First-principles data

## trigonal Zn₂PbSrO₂S₂ (P3m1)
DFT-HSE06 results
theoretical smallest direct gap: 3.389 eV

## Cd2SiF8 (C2/m)
DFT-r2SCAN results
mean electron mass: 0.52 electron masses

## Au2Sb (P63/mmc), (11-20) surface, 4.2 Å film
r2SCAN+SOC results
remark: doubtful
density of states within about 0.2 eV of the Fermi level: 0.540 states/eV per atom

## hexagonal In₃Pd₂Hf₃ (P6̄2m), (101̄0) facet, 12.9 Å slab
TASK results
theoretical band gap: 0.00 eV

## CuZn2Al (Pmmn)
DFT-PBEsol results
lowest optical phonon at the zone centre (negative if imaginary): 74.28 cm⁻¹

## rhombohedral NiInO₃ (R3c)
r2SCAN+rVV10 results
largest spin moment on one atom: 0.997 μB

## tetragonal In₂PBi (I4̄2d), substitutional arsenic impurity at the bismuth site (AsBi), 1 in every 8 substituted
DFT-HSE06 results
remark: doubtful: it includes the strain energy of another functional's geometry
substitution energy: -0.50 eV

## tetragonal Rh₃WMg₂ (P4/mmm), substitutional lead impurity at the magnesium site (PbMg), 1 in every 8 substituted
optB88-vdW results
remark: doubtful: it includes the strain energy of another functional's geometry
substitution energy: 0.85 eV

## tetragonal Zn₄RbAs₃ (P4/mmm), substitutional tin impurity at the arsenic site (SnAs) (8-fold site), 1 in every 12 substituted
DFT-PBEsol results
theoretical gap between filled and empty levels: 0.000 eV

## NiCu5 (P-3m1), (10-10) surface, 6.5 Å film
DFT-r2SCAN results
mean distance to the nearest neighbour: 2.445 Å
distance between the film's outermost nuclei: 5.682 Å
shortest distance between two atoms: 2.410 Å

## GaAl3PAs3 (P3m1), neutral Al vacancy (next to 4 As), 32-atom cell
DFT (LDA) results
net spin moment of the cell: 1.085 μB
largest spin moment on one atom: 0.403 μB

## Hf4GaSnN2 (P-6m2), (11-20) surface, 4.8 Å film
DFT-r2SCAN results
work function: 3.47 eV

## tetragonal Zn₄AgAu₅ (P4/mmm), (110) facet, 8.6 Å slab
DFT-r2SCAN results
surface energy: 0.95 J/m²

## hexagonal CuEuSb (P6₃/mmc), neutral copper on the antimony site (CuSb), 24-atom host supercell
DFT-r2SCAN results
net spin moment of the cell: 56.51 μB
largest spin moment on one atom: 6.918 μB

## rhombohedral SnInNi₃Se₂ (R3̄m), neutral vacant selenium site (VSe), 28-atom host supercell
DFT-PBEsol results
density of states within about 0.4 eV of the Fermi level: 0.578 states/eV per atom

## rock-salt NpS, (001) facet, 13.5 Å slab
PBEsol+SOC results
density of states within about 0.2 eV of the Fermi level: 3.049 states/eV per atom
largest spin moment on one atom: 3.347 μB
largest orbital moment on one atom, in size: 2.840 μB

## tetragonal TiZr₄Hf₂Sc (P4/mmm), neutral interstitial titanium (Tiᵢ), 32-atom host supercell
DFT-PBEsol results
density of states within about 0.4 eV of the Fermi level: 1.389 states/eV per atom

## monoclinic SrS₂ (C2/c)
DFT-HSE06 results
theoretical widest gap near the Fermi level: 2.524 eV
theoretical gap between filled and empty levels: 2.524 eV
experiment: SrS2 (C2/c): band gap = 2.47 eV (nanostructure, diffuse reflectance)

## monoclinic Ba₂SiO₂S₂ (P2₁/m), (010) facet, 15.1 Å slab
DFT-r2SCAN results
surface energy: 0.52 J/m²

## zircon-type VYO₄, substitutional carbon impurity at the oxygen site (C_O), 1 in every 24 substituted
DSH results
theoretical widest gap near the Fermi level: 4.047 eV
theoretical gap between filled and empty levels: 4.047 eV
net spin moment of the cell: 2 μB
largest spin moment on one atom: 0.963 μB
experiment: undoped VYO4 (I41/amd): band gap = 3.8 eV

## zinc-blende HgSe (F-43m), Sn substituting for Hg, 1 in 16
MACE-MPA-0 (machine-learned potential) results
substitution energy: 0.10 eV

## GeSiC (Cm), (010) surface, 6.6 Å film
DFT-r2SCAN results
surface energy: 1.32 J/m²

## SnGa4S7 (Pc), P substituting for S (site 4 of 7), 1 in 14
DFT-r2SCAN results
theoretical widest gap near the Fermi level: 2.277 eV
theoretical gap between filled and empty levels: 0.000 eV
experiment: undoped SnGa4S7 (Pc): band gap = 3.1 eV

## AgZn7Ga4 (P-3m1), neutral Zn vacancy (site 1 of 4), 48-atom cell
HSE03 results
density of states within about 0.4 eV of the Fermi level: 0.292 states/eV per atom

## trigonal Ti₃SiCN (P3̄m1), neutral interstitial boron atom (Bᵢ), 48-atom host supercell
DFT-PBEsol results
density of states within about 0.4 eV of the Fermi level: 0.366 states/eV per atom

## Ir₄Mg, (110)-oriented film, approx. thickness: 13 Å, orientation: {210} (parent cubic basis), substitution: Pt for outermost Ir
DFT-PBEsol results
theoretical band gap: 0.00 eV

## monoclinic GaTi₂Si₂ (C2/m)
DFT-r2SCAN results
remark: doubtful
lattice constant b: 5.571 Å

## GeSeTe (I212121)
optB86b-vdW results
onset of strong absorption (10 per μm): 1.431 eV
reflectance at 589 nm: 37.20 %
refractive index at 589 nm: 3.110
extinction coefficient at 589 nm: 1.707
refractive index at 193 nm: 1.392
extinction coefficient at 193 nm: 1.950

## Ir2Si (Pnma)
DFT-HSE06 results
density of states within about 0.4 eV of the Fermi level: 0.325 states/eV per atom

## triclinic ordered CdBe₂Se₂.₅S₀.₅ (P1)
MS0 results
hole mass (harmonic mean over directions): 0.466 m_e

## triclinic Ga₃Zn₈Sr₃ (P1̄), neutral vacant zinc site (VZn) (8-fold site), 28-atom host supercell
DFT-HSE06 results
density of states within about 0.4 eV of the Fermi level: 0.356 states/eV per atom

## orthorhombic Ti₃CS (Cmcm), neutral interstitial oxygen atom (Oᵢ), vs. pure elements, 30 atoms/cell
DFT-PBEsol results
defect formation energy: -2.98 eV